With DFT (r2SCAN), we obtain for Fe3Mn13 (No. 38) (+1.2% biaxial strain parallel to (100)) (remark: doubtful: it relaxed to a cell whose proportions differ from the given one's by over 8%) a density of states within about 0.4 eV of the Fermi level of 0.722 states/eV per atom, a spin polarisation near the Fermi level of -54.45 %, a largest spin moment on one atom of 3.794 μB, an energy relative to the unstrained cell of 4.931 meV/atom and a mean in-plane stress, positive in tension of -2.466 GPa.

Calculations on Sr2NiWO6 (strontium nickel tungstate) (No. 87) with DFT (PBEsol) yield a volume of 12.0 Å³ per atom. As measured, Sr2NiWO6 (I4/m) has a volume of 12.22 Å³/atom (diffraction).

Calculations on Sn6Te5Se (No. 12) with DFT (r2SCAN) yield a density of 6.290 g/cm³, a mean distance to the nearest neighbour of 3.103 Å, a lattice constant a of 7.727 Å, a lattice constant b of 13.40 Å, a lattice constant c of 7.732 Å and a β of the conventional cell of 109.5 °.

With DFT (PBEsol), we obtain for LaPtAlO6 (P312) a density of states within about 0.2 eV of the Fermi level of 0.881 states/eV per atom.